First-principles data

3R-GaSe, (0001) biaxial strain, ε<sub>∥</sub> = +2%, ε<sub>⊥</sub> = 0 by PBE+D3 -> calculated lowest direct bandgap 0.371 eV [expt.: unstrained GaSe (R3m): band gap = 2.1 eV (Photoluminescence)]
monoclinic CoPd<sub>3</sub>Si<sub>4</sub> (space group Pm, no. 6) by PET-OMat-S (machine-learned potential) -> V/N 14.2 A^3/atom
InGaAlP3 (space group Cm) by GGA-PBE -> lowest zone-centre optic mode frequency (negative when imaginary) 80.38 1/cm, average ε<sub>∞</sub> 9.921, n<sub>∞</sub> (orientational average) 3.150
MgY2NiAg (space group Cmmm), +4.5% biaxial strain in the (100) plane by PET-OMat-S (machine-learned potential) -> V/N 23.6 A^3/atom
trigonal Al<sub>3</sub>AsP<sub>2</sub> (space group P3m1, no. 156) by PBEsol0 -> calculated bandgap energy 2.69 eV
monoclinic NaCaMnF<sub>6</sub> (space group C2/c, no. 15) by PBE+U -> V/N 14.2 A^3/atom
tetragonal Pb<sub>4</sub>AlRuTa<sub>2</sub>O<sub>12</sub> (space group I4/mmm, no. 139) by MACE-MPA-0 (machine-learned potential) -> K<sub>0</sub> 170 GPa
NaBiTi2O6 (space group P4mm) by r²SCAN -> lowest zone-centre optic mode frequency (negative when imaginary) 85.29 1/cm
trigonal HfTaMoC<sub>3</sub> (space group P-3m1, no. 164), at 15 GPa by DFT-LDA -> density of states within about 0.4 eV of the Fermi energy 0.338 states/eV per atom
monoclinic TaMo<sub>5</sub>N<sub>6</sub> (space group C2/m, no. 12), +2.4% strain along the [010] axis, no transverse cell relaxation by GGA-PBEsol -> average distance from each atom to its closest neighbor 2.169 Å, smallest first-neighbour distance of nitrogen 2.154 Å, longest center-to-vertex distance in the N coordination polyhedron 2.222 Å
trigonal HfSi<sub>5</sub>C<sub>6</sub> (space group P3m1, no. 156) by r2SCAN+rVV10 -> calculated bandgap energy 1.29 eV
monoclinic InCu<sub>3</sub>O<sub>2</sub> (space group P2, no. 3), +1.2% (001) biaxial strain by GGA-PBE -> V/N 16.2 A^3/atom
trigonal NiBSi<sub>9</sub>C<sub>9</sub> (space group P3m1, no. 156) by GGA-PBE -> ΔE<sub>f</sub> 0.02 eV/atom
trigonal SnNb<sub>2</sub>S<sub>6</sub> (space group P-3m1, no. 164), lattice parameters set to SnPt<sub>2</sub>S<sub>6</sub> values by rev-vdW-DF2 -> lowest zone-centre optic mode frequency (negative when imaginary) 48.36 1/cm
c-BN, at 3 GPa by PBEsol0 -> calculated lowest direct bandgap 11.27 eV [expt.: BN (hexagonal layered, P63/mmc): smallest direct gap = 6.36 eV (film, 300 K, photocurrent excitation spectroscopy)]
andalusite (Al<sub>2</sub>SiO<sub>5</sub>), +3% [001] uniaxial strain by GGA-PBEsol -> V/N 10.9 A^3/atom [expt.: unstrained Al2SiO5 (Pnnm): volume = 10.69 Å³/atom (diffraction)]
monoclinic CuCo<sub>2</sub>Ni<sub>3</sub> (space group C2/m, no. 12) by GGA-PBE -> magnetic moment per atom 0.83 Bohr magnetons per atom
tetragonal HfVN<sub>2</sub> (space group P4/mmm, no. 123) by MACE-MPA-0 (machine-learned potential) -> V/N 10.5 A^3/atom
RuCoTiSi6 (space group I4mm) by PET-OMat-S (machine-learned potential) -> lowest zone-centre optic mode frequency (negative when imaginary) 133.1 1/cm
trigonal TaNbCN (space group P3m1, no. 156), -1.2% [0001] uniaxial strain by SCAN -> density of states within about 0.2 eV of the Fermi energy 0.475 states/eV per atom, Fermi-surface average of v<sub>F</sub> 4.007 10⁵ m/s
NbRu (space group P4/mmm), -0.5% uniaxial strain along [110] by GGA-PBEsol -> mean transverse normal strain 0.201 %
L12 FeNi<sub>3</sub>, +0.5% [001] uniaxial strain by WC -> magnetic moment per atom 1.18 Bohr magnetons per atom [expt.: unstrained Fe0.25Ni0.75 (Pm-3m): saturation moment per atom = 1.22 μB (single crystal, 300 K, atomically ordered, volume magnetization)]
orthorhombic HfTa<sub>2</sub>ZrSi<sub>4</sub> (space group Pmm2, no. 25) by PET-OMat-S (machine-learned potential) -> V/N 17.1 A^3/atom
trigonal Si<sub>8</sub>C<sub>7</sub>Ge (space group P3m1, no. 156), at 2 GPa by rev-vdW-DF2 -> density of states within about 0.4 eV of the Fermi energy 0.108 states/eV per atom
rock-salt SnSe (space group Fm-3m, no. 225) by TPSS -> K<sub>0</sub> 52 GPa [expt.: SnSe (alpha-SnSe, GeS type, orthorhombic Pnma): bulk modulus = 31.1 GPa (synchrotron powder XRD in DAC)]
trigonal Mg<sub>2</sub>ZnO<sub>3</sub> (space group P-3m1, no. 164), -3% strain along the [0001] axis, no transverse cell relaxation by GGA-PBEsol -> average distance from each atom to its closest neighbor 2.086 Å, smallest first-neighbour distance of oxygen 2.076 Å, longest center-to-vertex distance in the O coordination polyhedron 2.116 Å
CaAu2Se4 (space group I41/a) by GGA-PBEsol (remark: doubtful: the gap is so narrow that the bands may be inverted) -> electron band mass 0.49 mₑ
rhombohedral TiMoCN (space group R3m, no. 160) by SevenNet-0 (machine-learned potential) -> second-order elastic constant C<sub>44</sub> 69.83 GPa, Poisson's ratio (Voigt–Reuss–Hill average) 0.396, isotropic aggregate V<sub>P</sub> 6.925 km/s, polycrystalline transverse sound velocity 2.878 km/s, Debye temperature from elastic constants 449.8 K
rutile TiO2 (space group P42/mnm) by DFT-LDA -> lattice parameter a 4.555 Å, unit-cell parameter c 2.923 Å, density ρ 4.374 g/cm^3, average distance from each atom to its closest neighbor 1.932 Å [expt.: a = 4.594 Å (rutile), density = 4.25 g/cm³ (rutile)]
orthorhombic ordered TiSi<sub>0.875</sub>Ge<sub>0.125</sub> (space group Fmmm, no. 69) by r²SCAN (remark: doubtful: it includes the strain energy of another functional's geometry) -> ΔE<sub>f</sub> -0.51 eV/atom
monoclinic Fe<sub>3</sub>Co<sub>5</sub> (space group Pm, no. 6) by GGA-PBEsol -> density of states within about 0.2 eV of the Fermi energy 0.764 states/eV per atom, spin polarization near the Fermi level -50.98 %, maximum site-projected spin moment 2.594 μB
hexagonal SbVTe<sub>4</sub> (space group P-6m2, no. 187) by r²SCAN -> density of states within about 0.2 eV of the Fermi energy 0.388 states/eV per atom, spin polarization near the Fermi level 22.41 %, maximum site-projected spin moment 1.334 μB